trigonal ordered Hg0.5Cd0.5Se in P3m1, No. 156 | MACE-MPA-0 (machine-learned potential) (remark: without LO-TO splitting) | highest zone-center phonon frequency 160 cm⁻¹
cubic Sr2TiNbO6 in Fm-3m, No. 225 | MACE-MPA-0 (machine-learned potential) (remark: without LO-TO splitting) | highest zone-center phonon frequency 729 cm⁻¹
WC-type niobium nitride | optB88-vdW (remark: without LO-TO splitting) | highest zone-center phonon frequency 537 cm⁻¹
tetragonal YTaO4 (yttrium tantalate) in P-4m2, No. 115 | PBE (remark: without LO-TO splitting) | highest zone-center phonon frequency 641 cm⁻¹ [experimental value: YTaO4 (C2/c): highest zone-centre phonon = 825 cm⁻¹ (powder, Raman at room temperature)]
2H-Si0.5Ge0.5, +3% isotropic strain within the (0001) plane | PBEsol (remark: without LO-TO splitting) | highest zone-center phonon frequency 373 cm⁻¹ [experimental value: Si0.5Ge0.5 (diamond-type random alloy, Fd-3m): highest zone-centre phonon = 490 cm⁻¹ (film, 300 K, Raman scattering)]
cubic IrCoCuAl in F-43m, No. 216 | PET-OMat-S (machine-learned potential) (remark: without LO-TO splitting) | highest zone-center phonon frequency 318 cm⁻¹
fluorite-type CoSi2 in Fm-3m, -4.5% biaxial strain in the (001) plane | PBEsol (remark: without LO-TO splitting) | highest zone-center phonon frequency 399 cm⁻¹
rutile titanium dioxide in P42/mnm, No. 136, +1.5% isotropic strain within the (110) plane | LDA (remark: without LO-TO splitting) | highest zone-center phonon frequency 792 cm⁻¹ [experimental value: unstrained TiO2 (rutile, P42/mnm): highest zone-centre phonon = 24.78 THz (B2g mode, Raman scattering)]
orthorhombic Pb2ZrGeO6 in Amm2, No. 38, -1.2% isotropic strain within the (100) plane | PBEsol (remark: without LO-TO splitting) | highest zone-center phonon frequency 731 cm⁻¹
tetragonal ordered Sc0.75Ga0.25N in P4/mmm, No. 123, lattice fixed to that of Sc3InN4 | r2SCAN (remark: without LO-TO splitting) | highest zone-center phonon frequency 636 cm⁻¹
rhombohedral RuBiFe2O6 in R3, No. 146 | PET-OMat-S (machine-learned potential) (remark: not the ground state; without LO-TO splitting) | highest zone-center phonon frequency 554 cm⁻¹
tetragonal Sr2HfRuO6 in I4/m, No. 87 | RPBE (remark: without LO-TO splitting) | highest zone-center phonon frequency 772 cm⁻¹
hexagonal Ti3Si3N8 in P-6, No. 174 | PET-OMat-S+D3(BJ) (machine-learned potential) (remark: without LO-TO splitting) | highest zone-center phonon frequency 955 cm⁻¹
tetragonal GeBiSbS4 in I-4m2, No. 119 | PET-OMat-S (machine-learned potential) (remark: without LO-TO splitting) | highest zone-center phonon frequency 228 cm⁻¹
InGaBi2 in P4/mmm | SevenNet-0 (machine-learned potential) (remark: without LO-TO splitting) | highest zone-center phonon frequency 80 cm⁻¹
tetragonal Li3In in I4/mmm, No. 139, lattice fixed to that of Li3Al | PBEsol (remark: without LO-TO splitting) | highest zone-center phonon frequency 393 cm⁻¹
rhombohedral Ru2CoNiSi8 in R3m, No. 160 | SevenNet-l3i5 (machine-learned potential) (remark: without LO-TO splitting) | highest zone-center phonon frequency 416 cm⁻¹
trigonal Ga2AlAs2Sb in P3m1, No. 156, under uniaxial strain of +0.5% in the [11-20] direction | PET-OMat-S (machine-learned potential) (remark: without LO-TO splitting) | highest zone-center phonon frequency 320 cm⁻¹
cubic TiGeO4 in F-43m, No. 216 | rigid-ion Morse (force field) (remark: without LO-TO splitting) | highest zone-center phonon frequency 1039 cm⁻¹
hexagonal CoCu in P-6m2, No. 187 | PBEsol (remark: without LO-TO splitting) | highest zone-center phonon frequency 277 cm⁻¹
wurtzite indium antimonide in P63mc, No. 186, +2% biaxial strain parallel to (0001), zero out-of-plane strain | LDA (remark: without LO-TO splitting) | highest zone-center phonon frequency 169 cm⁻¹ [experimental value: unstrained InSb (zinc blende, F-43m): highest zone-centre phonon = 180 cm⁻¹ (Raman spectroscopy)]
tetragonal Pb2SnNbO6 in P4/mmm, No. 123 | SevenNet-l3i5 (machine-learned potential) (remark: without LO-TO splitting) | highest zone-center phonon frequency 599 cm⁻¹
CdI2-type platinum dioxide, +2.4% isotropic strain within the (0001) plane | PBE+D3(BJ) (remark: without LO-TO splitting) | highest zone-center phonon frequency 533 cm⁻¹ [experimental value: unstrained PtO2 (α, P-3m1): highest zone-centre phonon = 560 cm⁻¹ (Eg, highest of Raman-active modes only, Raman scattering)]
orthorhombic TaMo6 in Fmmm, No. 69 | PET-MAD-S 1.6 (machine-learned potential) (remark: without LO-TO splitting) | highest zone-center phonon frequency 214 cm⁻¹
hexagonal Li3N (lithium nitride) in P6/mmm, No. 191 | PBE (remark: without LO-TO splitting) | highest zone-center phonon frequency 668 cm⁻¹
trigonal InGaAlAs3 in P3m1, No. 156 | GFN1-xTB (tight binding) (remark: without LO-TO splitting) | highest zone-center phonon frequency 325 cm⁻¹
trigonal Al3As2P in P3m1, No. 156 | PBEsol (remark: without LO-TO splitting) | highest zone-center phonon frequency 426 cm⁻¹
tetragonal Ca2Al3As3 in P4mm, No. 99 | SevenNet-0 (machine-learned potential) (remark: without LO-TO splitting) | highest zone-center phonon frequency 265 cm⁻¹
Nb4BCS2 in P-3m1 | SevenNet-0 (machine-learned potential) (remark: without LO-TO splitting) | highest zone-center phonon frequency 468 cm⁻¹
HfGeN2 in P4/mmm | PBEsol (remark: without LO-TO splitting) | highest zone-center phonon frequency 451 cm⁻¹
wurtzite CdSe in P63mc | PBEsol (remark: without LO-TO splitting) | highest zone-center phonon frequency 184 cm⁻¹
hexagonal ordered Si0.5Sn0.5 in P63mc, No. 186 | GFN1-xTB (tight binding) (remark: without LO-TO splitting) | highest zone-center phonon frequency 361 cm⁻¹